Cs2PbH4 (space group No. 139) by PET-MAD-S 1.6+D3(BJ) (machine-learned potential) → stiffness matrix element C44 8.93 GPa, Poisson's ratio (Voigt–Reuss–Hill average) 0.186, longitudinal sound velocity v_l (polycrystalline) 2.635 km s⁻¹, polycrystalline transverse sound velocity 1.637 km s⁻¹, Θ_D (elastic) 189.6 K
Al2Se2Te (space group No. 109) by LDA → ⟨ε_∞⟩ 6.025, direction-averaged n(0) 2.454, n_e − n_o -0.086
NiAs-type IrSn by AM05 → average volume per atom 19.1 Å³/atom; vs observed: volume = 19.05 Å³/atom (diffraction)
KAgGeCl6 (space group No. 216) by LDA+SOC → electron effective mass 0.48 m_e